| formula | space group | system | measured | theory | result |
|---|---|---|---|---|---|
| O<sub>18</sub>S<sub>6</sub> | R-3 | - | O18S6 (Pna21): volume = 14.49 Å³/atom (diffraction) | r²SCAN+D4 | mean atomic volume 14 A^3/atom |
| AlCMn<sub>3</sub> | Pm-3m | - | net moment = 0.72 μB/atom (extrapolated to 0 K, from the saturation magnetisation, on an induction-melted alloy) | r2SCAN | magnetization M 0.0 μB/atom |
| CeMnCl6 | No. 102 | - | - | r²SCAN+U | magnetization M 0.6 μB/atom |
| Mo<sub>2</sub>O<sub>3</sub> | Pbcn | - | - | r2SCAN | magnetization M 0.0 μB/atom |
| AlBiO<sub>4</sub> | I4<sub>1</sub>md | - | - | HSE06 | calculated E<sub>gap</sub> 1.3 eV |
| Fe<sub>10</sub>Ga<sub>7</sub>Nb<sub>3</sub> | Immm | - | - | r2SCAN | calculated density 8.26 g/cm3; energy relative to the most stable decomposition products 144 meV atom⁻¹; cohesion energy 4.37 eV atom⁻¹; DOS at the Fermi level 0.44 per eV per atom |
| C<sub>3</sub>CoZr<sub>3</sub> | Pmmm | - | - | PBEsol | bulk modulus B<sub>0</sub> 212 GPa |
| NbSn<sub>2</sub>Ti | Pm | no spin | - | r2SCAN | ΔE<sub>f</sub> -0.2 eV atom⁻¹ |